First-principles data

According to HSE06@PBE, a free-standing 2D crystal of Ge2 S1 Se1 (biaxial strain ε_∥ = +4.8%) has a calculated minimum direct band gap of 2.103 eV.

According to HSE, normal spinel Mg2TiO4 [Fd-3m] (on the lattice of Fe2TiO4) has a calculated minimum direct band gap of 6.323 eV.

According to HSE06@PBE, Mg1 O3 Si1 [Cm] (P = 2.5 GPa) has a calculated minimum direct band gap of 3.845 eV. In the lab, Mg1 O3 Si1 (enstatite, Pbca) at ambient pressure shows a band gap of 8.8 eV (300 K, normal-incidence specular reflectance).

At the PBE0 level, Ge1 O4 Ti1 [P-42_1m] (-2.25% equibiaxial strain in (001)) shows a calculated minimum direct band gap of 3.966 eV.

According to HSEsol, La1 O4 Ta1 [P-4m2] has a calculated minimum direct band gap of 3.932 eV.

At the r²SCAN level, Nb1 O4 Sc1 [P2_1] shows a calculated minimum direct band gap of 3.164 eV. Experiment gives Nb1 O4 Sc1 (P2/c) an optical gap of 4.8 eV (from a fit with excitons, not a Tauc plot, at room temperature, by diffuse reflectance, on a powder).

At the GGA-PBEsol level, SnSiO4 [Cmmm] (+1% biaxial strain in the (001) plane) shows a calculated minimum direct band gap of 1.913 eV.

At the SCAN level, Ba2 Ca1 Mo1 O6 [Fm-3m] (+1.5% equibiaxial strain in (001)) shows a calculated minimum direct band gap of 2.511 eV.

According to GW (G0W0@PBE), Ga1 In3 P4 [Amm2] (+1.5% equibiaxial strain in (001)) has a calculated minimum direct band gap of 1.063 eV. Experiment gives In0.75Ga0.25P (P63mc) a band gap of 1.6 eV (nanostructure, 10 K, photoluminescence assigned to band-to-band emission).

At the B3LYP level, Ge3 Si2 Sn1 [P3m1] (+0.5% axial strain in the [0001] direction) shows a calculated minimum direct band gap of 1.074 eV.

At the HSE06@PBE level, PdBrCl [Cc] shows a calculated minimum direct band gap of 2.423 eV.

At the r²SCAN level, Al1 As4 Ga6 P3 [R3m] (+1.5% axial strain in the [11-20] direction) shows a calculated minimum direct band gap of 1.205 eV.

According to HSE03, InGa2AlP4 [Cm] has a calculated minimum direct band gap of 1.791 eV.

At the GW (G0W0@PBEsol) level, Al4 As1 P3 [P-4m2] (+2.25% biaxial strain in (001), no Poisson relaxation) shows a calculated minimum direct band gap of 2.091 eV.

At the HSE06@PBE level, Al1 As1 Ga1 Sb1 [Pmm2] (-0.75% axial strain in the [100] direction) shows a calculated minimum direct band gap of 0.939 eV.

At the GGA-PBE level, InGa2AlO6 [Cm] shows a calculated minimum direct band gap of 2.020 eV.